{"compound": "F4In2Sn", "space_group": "I4/mmm", "method": "r²SCAN+rVV10", "remark": "without LO-TO splitting", "top optical phonon [cm-1]": 335}
{"compound": "vanadium(IV) oxide(R)", "expt.": "VO2 (low-temperature phase, P21/c): highest zone-centre phonon = 710 cm⁻¹ (infrared-active, E perpendicular to a_m, infrared spectroscopy)", "method": "r2SCAN", "remark": "without LO-TO splitting", "top optical phonon [cm-1]": 645}
{"compound": "GePb3Se4", "space_group": "P4/mmm", "system": "with the lattice vectors of Pb3SnSe4", "method": "PBEsol", "remark": "without LO-TO splitting", "top optical phonon [cm-1]": 152}
{"compound": "Cl4Cs2RbTl", "space_group": "I4/mmm", "system": "uniaxially strained by +1% along [001]", "method": "HSE06", "remark": "without LO-TO splitting", "top optical phonon [cm-1]": 125}
{"compound": "CdH6IrRb", "space_group": "F-43m", "method": "PBEsol", "remark": "without LO-TO splitting", "top optical phonon [cm-1]": 2014}
{"compound": "BBiS4Sr", "space_group": "C2/m", "system": "(100) biaxial strain, ε = +2.4%", "method": "r2SCAN", "remark": "without LO-TO splitting", "top optical phonon [cm-1]": 891}
{"compound": "wurtzite boron monophosphide", "system": "uniaxially strained by +0.8% along [11-20]", "expt.": "unstrained BP (zinc blende, F-43m): highest zone-centre phonon = 794 cm⁻¹ (300 K, Raman scattering)", "method": "PET-OMat-S (machine-learned potential)", "remark": "without LO-TO splitting", "top optical phonon [cm-1]": 796}
{"compound": "GaIn2P3", "space_group": "R3", "method": "HSE06", "remark": "without LO-TO splitting", "top optical phonon [cm-1]": 360}
{"compound": "CHfSiV", "space_group": "Pmn21", "method": "PBEsol", "remark": "without LO-TO splitting", "top optical phonon [cm-1]": 669}
{"compound": "InBiS2", "space_group": "P2/c", "method": "PET-OMat-S (machine-learned potential)", "remark": "without LO-TO splitting", "top optical phonon [cm-1]": 323}
{"compound": "Pt7Zn", "space_group": "Fm-3m", "method": "BEEF-vdW", "remark": "without LO-TO splitting", "top optical phonon [cm-1]": 190}
{"compound": "AuKO", "space_group": "I4/mmm", "method": "MACE-MPA-0 (machine-learned potential)", "remark": "without LO-TO splitting", "top optical phonon [cm-1]": 515}
{"compound": "AgAl2LiS4", "space_group": "I-4", "system": "with the lattice vectors of LiAgAl2Se4", "method": "HSE06", "remark": "without LO-TO splitting", "top optical phonon [cm-1]": 383}
{"compound": "TaTiNb4Si4", "space_group": "P4/m", "method": "PBEsol", "remark": "without LO-TO splitting", "top optical phonon [cm-1]": 482}
{"compound": "ZrVSn", "space_group": "P4/nmm", "method": "PET-OMAD-S (machine-learned potential)", "remark": "without LO-TO splitting", "top optical phonon [cm-1]": 282}
{"compound": "CdHgTe2", "space_group": "Pmn21", "system": "at a pressure of 1 GPa", "method": "PBEsol", "remark": "without LO-TO splitting", "top optical phonon [cm-1]": 155}
{"compound": "AuPt5", "space_group": "P4/mmm", "system": "(001) biaxial strain, ε = +1.2%", "method": "EAM (force field)", "remark": "without LO-TO splitting", "top optical phonon [cm-1]": 146}
{"compound": "GeSn5C2", "space_group": "Pmm2", "method": "HSE06", "remark": "without LO-TO splitting", "top optical phonon [cm-1]": 672}
{"compound": "calcium monotelluride", "space_group": "P63/mmc", "system": "uniaxially strained by +1.5% along [1-100]", "method": "PBEsol", "remark": "without LO-TO splitting", "top optical phonon [cm-1]": 250}
{"compound": "W2GaC", "space_group": "P63/mmc", "system": "at 6 GPa", "method": "MACE-MPA-0 (machine-learned potential)", "remark": "without LO-TO splitting", "top optical phonon [cm-1]": 427}
{"compound": "Ir2Pt", "space_group": "P-3m1", "method": "PET-OMAD-S (machine-learned potential)", "remark": "without LO-TO splitting", "top optical phonon [cm-1]": 191}
{"compound": "Ag2AlSr2", "space_group": "Immm", "method": "r2SCAN", "remark": "without LO-TO splitting", "top optical phonon [cm-1]": 222}
{"compound": "Mg2CuGaS4", "space_group": "I-42m", "method": "PET-OMAD-S (machine-learned potential)", "remark": "without LO-TO splitting", "top optical phonon [cm-1]": 371}
{"compound": "GePdTi", "space_group": "P-62m", "system": "uniaxially strained by -1% along [11-20]", "method": "r2SCAN", "remark": "without LO-TO splitting", "top optical phonon [cm-1]": 263}
{"compound": "stannite CuInS4Zn2", "space_group": "I-42m", "method": "r2SCAN", "remark": "without LO-TO splitting", "top optical phonon [cm-1]": 337}
{"compound": "F6SrZn2", "space_group": "P-31m", "system": "uniaxially strained by +2% along [1-100]", "method": "PBEsol", "remark": "without LO-TO splitting", "top optical phonon [cm-1]": 436}
{"compound": "Ag2I4Te", "space_group": "I4/m", "system": "(100) biaxial strain, ε = -1.6%", "method": "MACE-MPA-0 (machine-learned potential)", "remark": "without LO-TO splitting", "top optical phonon [cm-1]": 132}
{"compound": "CoP4Ru3Y2", "space_group": "C222", "system": "(001) biaxial strain, ε = -1%", "method": "PET-OMat-S (machine-learned potential)", "remark": "without LO-TO splitting", "top optical phonon [cm-1]": 428}
{"compound": "FeB-type HfSi", "space_group": "Pnma", "system": "+1.12% shear strain between [010] and [100]", "method": "PBEsol", "remark": "without LO-TO splitting", "top optical phonon [cm-1]": 412}
{"compound": "GeSi3", "space_group": "P2/m", "expt.": "Si0.75Ge0.25 (diamond-type random alloy, Fd-3m): highest zone-centre phonon = 502 cm⁻¹ (film, 300 K, Raman scattering)", "method": "PBEsol", "remark": "without LO-TO splitting", "top optical phonon [cm-1]": 495}
{"compound": "chalcopyrite BCuS2", "method": "PBEsol", "remark": "without LO-TO splitting", "top optical phonon [cm-1]": 659}
{"compound": "stannic oxide", "space_group": "Pnma", "expt.": "SnO2 (rutile, P42/mnm): highest zone-centre phonon = 777 cm⁻¹ (single crystal, B2g mode)", "method": "r2SCAN", "remark": "without LO-TO splitting", "top optical phonon [cm-1]": 652}